1. PbHg3Te4 (P-43m), Bi substituting for Pb, 1 in 4: HSE06 (remark: doubtful: it includes the strain energy of another functional's geometry) ΔE$_{sub}$ 0.8 eV
2. YbPb (P4/mmm): HSE06 (remark: doubtful) electronic density of states near the Fermi level (within about 0.2 eV) 0.322 states/eV per atom, ⟨v$_F$⟩ 10.79 10⁵ m/s
3. ordered W$_{0.5}$Mo$_{0.5}$STe (#6), As incorporated on the Te sublattice (As$_\text{Te}$) (site 2 of 4), 1 in every 8 substituted: optB88-vdW calculated E$_{LUMO}$ − E$_{HOMO}$ 0.000 eV
4. NiFe$_5$Hf$_6$ (#71), (001) surface plane, film thickness 13.2 Å: HSE06 electron work function 4.3 eV
5. Pd$_4$Se (#43): HSE06 calculated electronic band gap 0.0 eV; vs observed: Pd4Se (P-421c): band gap = 0 eV (a metal, no gap)
6. CoV$_{15}$ (#65), neutral vanadium monovacancy (v$_\text{V}$) (site 4 of 7), simulation box of 32 atoms: HSE06 electronic density of states near the Fermi level (within about 0.4 eV) 0.975 states/eV per atom
7. TiNa$_4$O$_4$ (#2), neutral H at an interstitial site (H$_\text{i}$), 36 atoms per supercell, pure elements as reference: PBEsol energy of formation 1.4 eV
8. NbTi$_2$CN$_2$ (#139): r2SCAN unit-cell parameter a 3.066 Å, unit-cell edge length c 12.95 Å
9. CoSc$_2$Mg (#123), (110) surface plane, film thickness 4.4 Å: r2SCAN net magnetic moment μ 0.1 μB per atom
10. ordered In$_{0.25}$Ga$_{0.5}$Al$_{0.25}$P (#156), Sn incorporated on the In sublattice (Sn$_\text{In}$), 1 in every 4 substituted: PBEsol calculated largest energy gap near the Fermi level 0.994 eV, calculated E$_{LUMO}$ − E$_{HOMO}$ 0.000 eV
11. Nb$_5$Ge (#65), (010) surface plane, film thickness 20.3 Å: PBEsol surface energy per unit area 2.8 J/m2
12. CsHSe (#2), neutral interstitial H (H$_\text{i}$), simulation box of 36 atoms: HSE06 calculated largest energy gap near the Fermi level 1.927 eV, calculated E$_{LUMO}$ − E$_{HOMO}$ 1.756 eV, total magnetization of the cell 1 μB, largest on-site spin moment 0.290 μB
13. TiTa2Sb (P42/mmc), Mo substituting for Ti, 1 in 8: r2SCAN unit-cell parameter a 5.281 Å, unit-cell edge length c 5.187 Å, average bond length at the dopant site (2 nearest neighbors) 2.501 Å, ΔV$_{atom}$/V$_{atom}$ -0.374 %
14. NiFe$_2$W (#119): PBEsol+SOC electronic density of states near the Fermi level (within about 0.2 eV) 0.724 states/eV per atom, largest on-site spin moment 1.961 μB, maximum absolute local orbital moment 0.087 μB
15. Sc2HfIn (P4/mmm): PBEsol lowest zone-centre optic mode frequency (negative when imaginary) 93.62 cm-1
16. CuRbFCl$_2$ (#140), (100) surface plane, film thickness 10.9 Å: PBEsol (remark: doubtful: the k-mesh, or the interpolation on it, may be too coarse) electronic density of states near the Fermi level (within about 0.2 eV) 0.215 states/eV per atom
17. Sn$_2$Cu (#225), (111) surface plane, film thickness 14.8 Å: HSE06 electron work function 4.2 eV
18. Pt$_2$Ca$_5$ (#15), (001) surface plane, film thickness 11.2 Å: AM05 (remark: doubtful: it includes the strain energy of another functional's geometry) surface energy per unit area 0.9 J/m2
19. Mo$_4$VGe$_3$ (#15), neutral Mo monovacancy (v$_\text{Mo}$), 32 atoms per supercell, pure elements as reference: BEEF-vdW (remark: doubtful: it includes the strain energy of another functional's geometry) energy of formation 1.1 eV
20. orthorhombic CuGeO$_3$ (#51): rVV10+SOC (remark: not the ground state; doubtful: the gap is so narrow that the bands may be crossed or inverted) calculated electronic band gap 0.0 eV; vs observed: optical gap = 3.5 eV (roughly, at an unstated temperature, from the absorption edge)
21. PdPtMg$_3$ (#63), (001) surface plane, film thickness 9.1 Å: optPBE-vdW electronic density of states near the Fermi level (within about 0.2 eV) 0.373 states/eV per atom
22. La2CoSi (R3m), (11-20) surface, 6.1 Å film: PBEsol surface energy per unit area 1.1 J/m2
23. Cd2HgTe3 (C2), V substituting for Cd, 25% V: PBEsol (remark: doubtful: the moment doesn't fit the electron count, so bands are partly filled on this k-mesh) total magnetization of the cell 2.592 μB, largest on-site spin moment 2.410 μB
24. Au$_5$Cr$_3$ (#65), Cu incorporated on the Cr sublattice (Cu$_\text{Cr}$) (8-fold site), 8.33% Cu doping: r2SCAN+rVV10 (remark: not the ground state) electronic density of states near the Fermi level (within about 0.4 eV) 0.526 states/eV per atom, degree of spin polarisation around E$_F$ 39.26 %, total magnetization of the cell 47.4 μB, largest on-site spin moment 3.974 μB